As measured, In0.25Ga0.75As (alloy, F-43m) has a band gap of 1.18 eV (film, strained on GaAs, optical measurement). At the r²SCAN level, Al substituting for Ga (site 1 of 3) in InGa3As4 in Pm (1 in 12) shows a calculated widest gap near the Fermi level of 0.578 eV and a calculated gap between filled and empty levels of 0.578 eV. At the WC level, the point defect Cs_Rb in Be2 F5 Rb1 in #5 (25% Cs) shows a calculated widest gap near the Fermi level of 7.266 eV and a calculated gap between filled and empty levels of 7.266 eV. At the HSE06 level, the point defect Te_As in ordered Ga0.75Al0.25P0.5As0.5 in #115 (1 in 8) shows a calculated widest gap near the Fermi level of 1.758 eV and a calculated gap between filled and empty levels of 0.000 eV. As measured, Cu2ZnI4 (I-42m) has a band gap of 3.1 eV (film, optical absorption). According to HSE06, Cd substituting for Cu in Cu2ZnI4 in I-42m (1 in 10) has a calculated widest gap near the Fermi level of 1.716 eV, a calculated gap between filled and empty levels of 0.718 eV, a net spin moment of the cell of 1 μB and a largest spin moment on one atom of 0.285 μB.